Simulation summary

crystal; space group; experimental value; theory; ΔE_f [eV/atom]
Mg2FeRu3Os2Si8; P-1; -; r2SCAN+rVV10; -0.48
Li5Ge2; R-3m; -; r2SCAN+rVV10; -0.39
NaPb5ScO12; P21/m; -; r2SCAN+rVV10; -1.41
Sc6UO12; R-3; -; r²SCAN; -3.74
TbNiSiH2; P63/mmc; -; r²SCAN; -0.69
Fe2Pd7; P-31m; -; r²SCAN; -0.11
BiGaF8; C2/m; -; r2SCAN+rVV10; -2.34
ZnNi2O3(O2); C2/m; -; r²SCAN; -0.98
Nb11WB12; Pm; -; r²SCAN; -0.82
Pb3Mg2Se5; R-3m; -; r2SCAN+rVV10; -0.95
BeAl2B2; Cmmm; -; r²SCAN; 0.08
B2 RhAl; Pm-3m; formation enthalpy = -212.7 kJ/mol, or -1.102 eV/atom (powder, direct synthesis calorimetry); r²SCAN; -1.17
Cs2CaLa2Ti4O13; Cmc21; -; r²SCAN; -3.32
Ir2Ga2Al; I4/mmm; -; r²SCAN; -0.54
CaIrIn2; Pnma; -; r²SCAN; -0.56
SrGa2Si2O8; C2/c; -; r²SCAN; -2.77